Simulation summary

* AuCuIn$_4$ (space group P4/mmm), (110) biaxial strain, ε = +1%: LDA volume 21.2 Å³ per atom
* Sc4Al3N7 (space group R3m): r²SCAN conduction-band effective mass 0.41 m0
* ordered Hf$_{0.5}$Ti$_{0.5}$Se$_2$ (space group C2/c): LDA electronic density of states near the Fermi level (within about 0.4 eV) 0.303 states/eV per atom
* NaGaIn$_2$Br$_6$ (space group R-3): HSE theoretical VBM–CBM gap 2.32 eV
* CrCo$_2$In (space group I4/mmm): r²SCAN magnetic moment 0.89 Bohr magnetons per atom [measured: CrCo2In (L2_1, Fm-3m): saturation moment per atom 0.295 μB (5 K)]
* NbFeCoSi (space group F-43m): optB88-vdW wavenumber of the lowest-lying optical phonon at the Brillouin zone centre (negative if imaginary) 196.3 cm-1
* Hg3Cd2Se5 (space group R3m): SevenNet-0 (machine-learned potential) volume 30.5 Å³ per atom
* TiO$_2$-II, uniaxial strain ε = -1.2% along [010]: HISS theoretical E$_g$ (direct) 5.036 eV [measured: unstrained TiO2 (anatase, I41/amd): smallest direct gap 3.5 eV]
* Ti$_4$AuCu (space group P4/mmm): HISS theoretical VBM–CBM gap 0.00 eV
* 1T-HfSe$_2$ (space group P-3m1), at 3 GPa: r2SCAN+D3(BJ) (V − V$_0$)/V$_0$ -7.080 %
* Hf$_2$S (space group P6$_3$/mmc), uniaxial strain ε = +2.4% along [11-20]: optPBE-vdW theoretical VBM–CBM gap 0.00 eV
* MgLuAu2Zn2 (space group P-3m1): GGA-PBEsol (remark: without LO-TO splitting) highest-frequency Γ mode without LO–TO splitting 254 cm-1
* La2PdZnAs2O2 (space group P-4m2), -0.8% uniaxial strain along [100]: r²SCAN volume 18.8 Å³ per atom
* rhombohedral Ba₂LaO₆Ru (space group R-3, #148): GGA-PBEsol (remark: not the ground state) E$_f$ -2.46 eV/atom
* ZrTi2Si2 (space group P4/mbm): r²SCAN crystallographic density D$_x$ 4.958 g/cm3, mean nearest-neighbor separation 2.565 Å, a 6.935 Å, unit-cell parameter c 3.386 Å, mean distance d$_{avg}$ of the 6 nearest atoms from the Ti site 2.661 Å
* α-Ti, uniaxial strain ε = -2% along [0001]: MS-PBEl electronic density of states near the Fermi level (within about 0.2 eV) 0.954 states/eV per atom, average Fermi velocity 3.118 10⁵ m/s, strain energy E$_s$ 3.636 meV/atom, σ$_{uniaxial}$ (tensile > 0) -2.888 GPa
* Ag4Zn2SnGeS8 (space group P1): HSE theoretical VBM–CBM gap 2.03 eV
* ordered CaZn$_2$Al$_{1.5}$Ga$_{0.5}$ (space group C222): r²SCAN polycrystalline longitudinal sound velocity 5.348 km s⁻¹, transverse elastic wave velocity in the polycrystal 3.102 km s⁻¹, Θ$_D$ (elastic) 384.9 K
* Ca$_2$Co$_2$AgAuGe$_4$ (space group C222): PET-OMat-S (machine-learned potential) (remark: not the ground state) E$_f$ -0.30 eV/atom
* In$_4$BAs$_2$PSb$_2$ (space group Cm), ε$_{biax}$ = -2.4% in the (001) plane, all other strains zero: MACE-MPA-0 (machine-learned potential) strain energy E$_s$ 12.45 meV/atom, mean biaxial stress (tension positive) -3.166 GPa
* HfPd2 (space group Fddd): r²SCAN room-temperature resistivity 15.1 micro-ohm cm
* SrAu$_2$Ge$_2$ (space group I4/mmm): r²SCAN volume 22.2 Å³ per atom [measured: volume 21.05 Å³/atom (diffraction)]
* K2GeCl6 (space group I4/m): PET-MAD-S 1.6 (machine-learned potential) E$_f$ -1.61 eV/atom
* Ti3MoGe2 (space group P4/mmm): PET-MAD-S 1.6 (machine-learned potential) (remark: without LO-TO splitting) highest-frequency Γ mode without LO–TO splitting 283 cm-1
* BaSrH$_3$Cl (space group C2/m): GGA-PBEsol E$_f$ -1.12 eV/atom
* BaFeRhP2 (space group I-4m2), +0.5% uniaxial strain along [001]: r²SCAN electronic density of states near the Fermi level (within about 0.2 eV) 0.365 states/eV per atom
* Hf$_2$WGa$_3$ (space group R-3m): r²SCAN electronic density of states near the Fermi level (within about 0.2 eV) 0.460 states/eV per atom
* Ga$_2$TaAsO$_8$ (space group Cmmm), (010) biaxial strain, ε = -1.2%: DSH+SOC theoretical E$_g$ (direct) 4.399 eV
* Re2GaC (space group P63/mmc): PET-OMat-S (machine-learned potential) volume 12.8 Å³ per atom
* InGa3S2Se4 (space group Cm): r²SCAN theoretical VBM–CBM gap 1.97 eV
* TlAlPAs (space group P-4m2): HSE wavenumber of the lowest-lying optical phonon at the Brillouin zone centre (negative if imaginary) 39.74 cm-1
* ordered Cd$_{0.25}$Zn$_{0.5}$Hg$_{0.25}$Se$_{0.25}$Te$_{0.75}$ (space group Cm): r²SCAN hole conductivity effective mass (directional harmonic mean) 0.160 m0, frequency of the highest optical mode at Γ in the computed cell 181.9 cm-1, excess enthalpy over a mechanical mixture of R3m CdHg$_3$SeTe$_3$ and R3m CdZn$_3$SeTe$_3$ 3.765 meV/atom